Computed values

With EAM (force field), we obtain for Ag7Al (space group Fmmm) (remark: without LO-TO splitting) a maximum zone-center phonon frequency (no LO-TO splitting) of 227 1/cm.

With PBEsol, we obtain for L12 TiPd3 (+2.4% (111) biaxial strain) (remark: without LO-TO splitting) a maximum zone-center phonon frequency (no LO-TO splitting) of 215 1/cm.

Calculations on cubic ScPtAgAl (space group F-43m) with PBEsol (remark: without LO-TO splitting) yield a maximum zone-center phonon frequency (no LO-TO splitting) of 262 1/cm.

Calculations on rhombohedral ordered Ba0.5Sr0.5Zn (space group R3m) with MACE-MPA-0 (machine-learned potential) (remark: without LO-TO splitting) yield a maximum zone-center phonon frequency (no LO-TO splitting) of 124 1/cm.

With PET-OMat-S (machine-learned potential), we obtain for monoclinic Ag2BiGaSe4 (space group C2/m) (remark: without LO-TO splitting) a maximum zone-center phonon frequency (no LO-TO splitting) of 166 1/cm.

Calculations on tetragonal Ba2CuCl6 (space group I4/mmm) with SevenNet-0 (machine-learned potential) (remark: without LO-TO splitting) yield a maximum zone-center phonon frequency (no LO-TO splitting) of 345 1/cm.

Experiment gives C6Cl4O2 (P21/c) a highest zone-centre phonon of 1690 cm⁻¹ (powder, FTIR absorption). Calculations on p-chloranil (C6Cl4O2) with r2SCAN+D3(BJ) (remark: without LO-TO splitting) yield a maximum zone-center phonon frequency (no LO-TO splitting) of 1714 1/cm.

As measured, unstrained NaF (Fm-3m) has a highest zone-centre phonon of 250.5 cm⁻¹. Calculations on B1 sodium fluoride (-0.8% (001) biaxial strain) with PBEsol (remark: without LO-TO splitting) yield a maximum zone-center phonon frequency (no LO-TO splitting) of 260 1/cm.

With GAM, we obtain for tetragonal Zr4W (space group I4/m) (remark: without LO-TO splitting) a maximum zone-center phonon frequency (no LO-TO splitting) of 204 1/cm.

Calculations on rhombohedral InSbSeTe2 (space group R3m) with PET-OMAD-S+D3(BJ) (machine-learned potential) (remark: without LO-TO splitting) yield a maximum zone-center phonon frequency (no LO-TO splitting) of 177 1/cm.

Calculations on RuSbP (space group Pmn21) with SevenNet-l3i5 (machine-learned potential) (remark: without LO-TO splitting) yield a maximum zone-center phonon frequency (no LO-TO splitting) of 394 1/cm.

With r2SCAN, we obtain for UTi2 (space group Fd-3m) (remark: without LO-TO splitting) a maximum zone-center phonon frequency (no LO-TO splitting) of 289 1/cm.

Calculations on tetragonal Pb4HgTe5 (space group I4/mmm) with GFN1-xTB (tight binding) (remark: without LO-TO splitting) yield a maximum zone-center phonon frequency (no LO-TO splitting) of 163 1/cm.

With PBEsol, we obtain for tetragonal Ta4RhSn (space group I422) (remark: without LO-TO splitting) a maximum zone-center phonon frequency (no LO-TO splitting) of 296 1/cm.

With SevenNet-0 (machine-learned potential), we obtain for rhombohedral Zr3TaNb8 (space group R3m) (remark: without LO-TO splitting) a maximum zone-center phonon frequency (no LO-TO splitting) of 213 1/cm.

With SevenNet-l3i5 (machine-learned potential), we obtain for Ni2Co4Al3 (space group P-3m1) (remark: without LO-TO splitting) a maximum zone-center phonon frequency (no LO-TO splitting) of 372 1/cm.